Simulation summary

Formula  Symmetry  Case  Theory  Remark  Result  experimental value
ferroelectric lithium niobate  R3c  +1.6% equibiaxial strain in (101̄0)  DFT-PBEsol  -  E_strained − E_unstrained 3.562 meV atom⁻¹; direction-averaged in-plane stress σip (positive for tension) 3.701 GPa  -
Fe15Co  Pm-3m  -  DFT-PBEsol  -  E_f 0.00 eV atom⁻¹  -
ordered ZnS₀.₅Se₀.₅  P3m1  +0.75% equibiaxial strain in (0001)  PET-MAD-S 1.6 (machine-learned potential)  -  mean atomic volume 21.4 Å³ per atom  -
C1 Ta1 Zr1  R3m  -  RPBE  -  electronic DOS in a window of about ±0.2 eV centered on the Fermi energy 0.647 states/eV per atom; average vF 3.959 10⁵ m/s  -
ordered In₀.₂₅Al₀.₇₅As  Pm  external pressure of 0.5 GPa  DFT-r2SCAN  -  theoretical min. direct gap 1.766 eV  -
CsSnI₂Br perovskite  P4/mmm  uniaxial strain ∥ [100]: +1%  DFT-PBEsol  doubtful  E_strained − E_unstrained 0.549 meV atom⁻¹  -
ordered Ge₀.₂Si₀.₈C  P3m1  -  PET-MAD-S 1.6 (machine-learned potential)  -  E_f -0.19 eV atom⁻¹  -
PbBrI  -  sheet  DFT-PBEsol  -  cell length a 4.455 Å; avg. NN distance rNN 3.090 Å; z_max − z_min of the atomic positions 3.523 Å  -
C7 Sn1  P4̄3m  -  DFT-r2SCAN  without LO-TO splitting  highest phonon wavenumber at q = 0 (without LO–TO splitting) 1197 cm^-1  -
ordered Ga₀.₂₅Al₀.₇₅N  Pm  +2% equibiaxial strain in (010)  DFT-r2SCAN  -  theoretical band gap Eg 3.73 eV  Ga0.25Al0.75N (alloy, wurtzite, P63mc): band gap = 5.25 eV (film, 300 K, deep-UV photoluminescence)
TaNbCN  R3m  +2% biaxial strain in the (0001) plane  DFT-PBEsol  -  electronic DOS in a window of about ±0.2 eV centered on the Fermi energy 0.303 states/eV per atom; average vF 7.483 10⁵ m/s; E_strained − E_unstrained 15.42 meV atom⁻¹; direction-averaged in-plane stress σip (positive for tension) 11.14 GPa  -
Hg1 Lu1  Pm3̄m  same cell size and shape as LuAu  MACE-MPA-0 (machine-learned potential)  -  modulus of rigidity (Hill average) 34.04 GPa; polycrystalline Young's modulus (Hill) 92.11 GPa; C11 123.4 GPa; C12 94.96 GPa; C44 60.28 GPa; Hill-averaged Poisson ratio 0.353  -
ordered GaTe₀.₂₅Se₀.₇₅  P3m1  uniaxial strain ∥ [112̄0]: -1.2%  PBE0@PBE  -  theoretical band gap Eg 1.96 eV  -
O6 Th1 Zr2  P3̄1m  -  DFT-PBEsol  -  static εr 25.4  -
LiScN2Cl2  P21/c  -  PET-MAD-S 1.6 (machine-learned potential)  -  frequency of the lowest Γ-point optical mode (negative values denote imaginary frequencies) -114.6 cm^-1  -
Hf2TiMoN4  R3m  +1.5% biaxial strain in the (11-20) plane  DFT-PBE  -  c lattice constant 30.89 Å; mass per unit volume 10.53 g/cm3; avg. NN distance rNN 2.196 Å; minimum first-shell distance around Mo 2.201 Å; maximum distance from Mo to its first-shell neighbors 2.259 Å; strain perpendicular to the (112̄0) plane -1.185 %  -
ordered Hf₀.₅Ti₀.₅O₃  -  2D slab  DFT-PBEsol  doubtful  ionisation energy 8.03 eV  -
Mo1 N2 Ti1  R3̄m  same cell size and shape as ZrTiN₂  DFT-PBE  -  electronic DOS in a window of about ±0.2 eV centered on the Fermi energy 0.645 states/eV per atom; average vF 4.687 10⁵ m/s  -
PbNbCSn  P3m1  -  DFT-PBEsol  -  E_f 0.69 eV atom⁻¹  -
Re1 S1 Te3 V1  P3m1  external pressure of 4 GPa  rVV10  -  electronic DOS in a window of about ±0.2 eV centered on the Fermi energy 0.858 states/eV per atom  -
ordered Sc₀.₅In₀.₂₅Al₀.₂₅N  P2/m  uniaxial strain ∥ [001]: +1.5%  DFT (LDA)  -  theoretical min. direct gap 1.369 eV  -
ordered ZrSn₀.₅Si₀.₅O₄  I4̄m2  -  rigid-ion Morse (force field)  -  mean atomic volume 12.2 Å³ per atom  -
ordered GaP₀.₂Sb₀.₈  P4/mmm  external pressure of 3 GPa  DFT-r2SCAN  -  cell length a 3.546 Å; mass per unit volume 6.974 g/cm3; avg. NN distance rNN 2.920 Å; minimum first-shell distance around Sb 3.021 Å; maximum distance from Sb to its first-shell neighbors 3.546 Å; volume change -4.979 %  -
Ge1 O7 Sn1 Y2  Cm  -  DFT-PBE  -  minimum first-shell distance around Ge 1.752 Å; maximum distance from Ge to its first-shell neighbors 1.822 Å  -